Computed values

Within DFT-r2SCAN, Co2FeSi [P4/mmm] is found to have a net magnetic moment of 1.45 μB/atom. As measured, Co2FeSi (Fm-3m) has a saturation moment per atom of 1.48 μB (1.8 K, SQUID magnetometry).
Al4InLa2Zn3 [No. 115] was studied in DFT-r2SCAN, where its nearest neighbours (Zn–Al) equals 2.47 Å, its nearest neighbours (In–Al) equals 2.70 Å and its nearest neighbours (La–Al) equals 3.30 Å.
Within r2SCAN+rVV10, Ag2TiTe3 [P21/m] is found to have a nearest neighbours (Ti–Te) of 2.62 Å and a nearest neighbours (Ag–Te) of 2.73 Å.
Within DFT-r2SCAN, Bi3Hf4 [No. 220] is found to have a bulk modulus of 99 GPa.